Simulation summary

| Crystal | Symmetry | System | Method | Remark | Result | expt. |
|---|---|---|---|---|---|---|
| InIr2Hf | I4/mmm | - | LDA | - | calculated energy band gap 0.00 eV | - |
| Ga2BP3 | P3m1 | - | MS2 | - | CBM effective mass 0.37 m₀ | - |
| BiCdCsCl6 | P312 | lattice fixed to that of TlCdBiCl6 | HSE06 | - | calculated minimum vertical band gap 5.010 eV | - |
| Sn3Fe6SiGe2 | Immm | - | r2SCAN | - | calculated energy band gap 0.00 eV | - |
| AlCuPdRh | F-43m | - | HSE06 | - | calculated energy band gap 0.00 eV | - |
| CdPb5Se6 | C2/m | - | LAK | doubtful: it includes the strain energy of another functional's geometry | ΔHf -0.65 eV per atom | - |
| Ba3Zr2PbO9 | P-3m1 | - | HSE06 | - | mean atomic volume 15.0 Å³/atom | - |
| hexagonal Mn3Ge | P63/mmc | - | r2SCAN+rVV10 | - | density of states within about 0.2 eV of the Fermi energy 0.724 states/eV per atom; near-EF spin polarization -25.53 %; maximum site-projected spin moment 3.562 μB | ordered moment = 2.2 μB (hexagonal, breathing kagome, for Mn, 10 K, polarized neutron diffraction) |